DFT results

| Compound | Symmetry | System | Method | Result | expt. |
|---|---|---|---|---|---|
| Sn2CSiO8 | C2 | biaxially strained by +3% in the (100) plane, cell otherwise fixed | mBJ | computed Eg^dir 4.439 eV | - |
| TiNi15Al4 | P4/mmm | biaxially strained by +1.5% in the (110) plane, cell otherwise fixed | PBEsol | strain-induced change in total energy 6.931 meV atom⁻¹; average in-plane normal stress (+ tensile, − compressive) 6.705 GPa | - |
| GaInO3 | R3c | +3% (0001) biaxial strain | WC | hole effective mass mh* harmonically averaged over directions 1.654 m0; strain-induced change in total energy 22.80 meV atom⁻¹; average in-plane normal stress (+ tensile, − compressive) 10.54 GPa | - |
| Cs2LiInCl6 | R-3m | -1.6% (0001) biaxial strain | r2SCAN | mean atomic volume 27.5 Å³/atom | unstrained Cs2LiInCl6 (R-3m): volume = 28.02 Å³/atom (diffraction) |
| Ge2SbInS5 | P3m1 | - | r²SCAN+rVV10 | mean atomic volume 22.1 Å³/atom | - |
| SnGe2O6 | C222 | - | SevenNet-0 (machine-learned potential) | E_f -1.51 eV atom⁻¹ | - |
| phenacite-type germanium(IV) nitride | - | +1.5% (0001) biaxial strain | PBEsol | unit-cell edge length a 8.215 Å; unit-cell edge length c 3.077 Å; volumetric mass density 5.059 g/cc; average nearest-neighbor distance ⟨dNN⟩ 1.856 Å; smallest first-neighbour distance of nitrogen 1.855 Å; maximum first-shell bond length around nitrogen 1.877 Å | unstrained Ge3N4 (hexagonal): density = 5.25 g/cm³ (powder, 298 K); unstrained Ge3N4 (β, P63/m): a = 8.028, c = 3.077 Å |
| β-trisilicon tetranitride | - | +0.75% (0001) biaxial strain | PBE | electron effective mass 0.51 m0 | Si3N4 (amorphous): electron mass = 0.5 m_e (film, approximate value) |